First-principles data

SrGa4O7 in C2/c was studied in r2SCAN meta-GGA, where its cell volume per atom equals 14 Å^3/atom. Experiment gives SrGa4O7 (C2/c) a volume of 14.11 Å³/atom (diffraction).
Within DFT (PBEsol), TaNb5 in Cmmm is found to have a lattice parameter a of 4.620 Å, a unit cell dimension b of 9.865 Å, a length of lattice vector c of 4.622 Å, a mass density of 10.18 g/cc and a ⟨dNN⟩ of 2.828 Å.
NiAs-type titanium monoselenide (+2% equibiaxial strain in (11-20), other strain components zero) was studied in HISS, where its electronic DOS in a window of about ±0.2 eV centered on the Fermi energy equals 0.285 states/eV per atom and its average in-plane stress (tensile positive) equals 5.402 GPa.
Within DFT (PBEsol), L21 ZrPd2Sn (remark: without LO-TO splitting) is found to have a maximum zone-center phonon frequency (no LO-TO splitting) of 162 cm^-1.